DFT results

DFT (LDA) predicts that cubic perovskite RbMgCl3 has a depth of absorption at 30.4 nm by TDDFT of 99.1 nm, a depth of absorption at 58.4 nm by TDDFT of 9.8 nm, a reflectance at 30.4 nm by TDDFT of 0.42 %, a reflectance at 58.4 nm by TDDFT of 9.4 % and a depth of absorption at 30.4 nm over that at 58.4 nm of 10.1.
hybrid DFT (HSE06) predicts that Hg2HfCl6 (I-4) has a computed band gap of 2.76 eV.
DFT (r2SCAN) predicts that Li2CuN (P6/mmm) has a volume of 10.7 Å³ per atom.
DFT (PBEsol) predicts that Zr5AgSn3 (P6_3/mcm, no. 193) has a mean linear thermal expansion at 300 K in the full quasi-harmonic approximation by PBEsol of 9.8 10⁻⁶/K and a share of the other modes' expansion at 300 K that stiffening modes cancel, by PBEsol of 0.0 %.
hybrid DFT (HSE06) predicts that LaZnAsO (R-3m, no. 166) has a computed band gap of 1.66 eV. When LaZnAsO (tetragonal ZrCuSiAs-type, P4/nmm) is measured, the band gap is 1.5 eV (quoted from earlier work).
DFT (r2SCAN) predicts that Ba(OH)Cl (P63mc) has a density of 3.57 g/cm³, an energy above competing phases of 8 meV/atom and a cohesive energy of 4.46 eV/atom.
r2SCAN+rVV10 predicts that ordered Cd0.5Zn0.5O2H2 (P-3m1, no. 164) has a hole mass in the heaviest direction of 2.08 mₑ, a holes' distance to the next band at their edge of 0.49 eV, an electrons' least distance to the next band, among the states near their edge of 2.17 eV, a holes' least distance to the next band, among the states near their edge of 0.00 eV and a mean hole mass within the layers of 1.06 mₑ.
r2SCAN+rVV10 gives BaIn2Te4 (C222, no. 21) a net moment of 0.00 μB per atom.
hybrid DFT (HSE06) predicts that NaAuSe (Pnma) has a computed band gap of 1.97 eV.
DFT (r2SCAN) predicts that VNiPt (Imm2, no. 44) has an energy of formation of -0.45 eV per atom.
DFT (r2SCAN) gives RbTlF2 (Pmmn, no. 59) a lowest optical vibration of 22 cm⁻¹, a lowest polar vibration of 33 cm⁻¹ and a width of negative permittivity between 30 and 330 cm⁻¹ of 88 cm⁻¹.
DFT (r2SCAN) predicts that CaMg5SbAs3 (P3m1, no. 156) has an electron mass in the lightest direction of 0.28 mₑ, an electron mass in the heaviest direction of 1.11 mₑ, a density-of-states mass of the electrons of 1.57 mₑ, an electrons' distance to the next band at their edge of 0.54 eV, an electrons' least distance to the next band, among the states near their edge of 0.15 eV and a hole mass in the lightest direction of 0.48 mₑ.
r2SCAN+rVV10 gives Sb2(NH3)O3 (P31m, no. 157) a net moment of 0.00 μB per atom.
r2SCAN+rVV10 predicts that Ni4Bi13I6 (Immm, no. 71) has a spin polarisation of the current, negative for the minority spin of 0.0 %, a root-mean-square Fermi velocity of 5.31 10⁵ m/s, a lowest plasma frequency of any direction of 0.49 eV, a resistivity times mean free path of 47.9 10⁻¹⁶ Ω m², a resistivity times mean free path, along the best axis of 17.6 10⁻¹⁶ Ω m² and a resistivity times mean free path, along the worst axis of 606.9 10⁻¹⁶ Ω m².
DFT (r2SCAN) gives NaVWO6 (R3) (no spin) a computed least direct gap of 2.49 eV.
r2SCAN+D4 predicts that HfTi2Se2S4 (Cm) has a computed band gap of 0.21 eV.